HSE06 predicts that LiNbO3-type zinc metatitanate has a lattice constant a of 5.081 Å, a lattice constant c of 13.73 Å, a density of 5.234 g/cm³, a mean distance to the nearest neighbour of 1.884 Å and a mean distance from Ti to its 3 nearest neighbours of 1.850 Å. Experiment gives ZnTiO3 (R3c) a = 5.095, c = 13.718 Å (LiNbO3 type). Experiment gives ZnTiO3 (R-3) a density of 5.12 g/cm³ (298 K).
PBEsol predicts that BaSr₂Ca₂O₅ (space group C2/m) (remark: without LO-TO splitting) has a top optical phonon of 440 cm⁻¹.
PBEsol gives GeSi4C4Sn (space group I-4) (-0.75% uniaxial strain along [001]) a calculated smallest direct gap of 1.120 eV.
HSE06+D3 predicts that GaS (gallium(II) sulfide) (space group R3̄m) (shear strain of +0.75% between the [112̄0] and [0001] directions) (remark: without LO-TO splitting) has a top optical phonon of 371 cm⁻¹. In the lab, GaS (3R rhombohedral R-3m) shows a highest zone-centre phonon of 362 cm⁻¹ (film, Raman).
PBEsol gives PdSO₄ (palladium(II) sulfate) (space group C2/c) a volume of 14.4 Å³ per atom.
SOGGA predicts that 211 MAX phase vanadium aluminum carbide has a calculated band gap of 0.00 eV. In the lab, it shows a band gap of 0 eV (MAX phase, a metal, no gap).
r2SCAN gives PtS (platinum monosulfide) (space group P4₂/mmc) (shear strain of +2.25% between the [110] and [001] directions) (remark: without LO-TO splitting) a top optical phonon of 472 cm⁻¹.
PBEsol predicts that TaTiGe₂Si₂ (space group C2/m) (remark: without LO-TO splitting) has a top optical phonon of 301 cm⁻¹.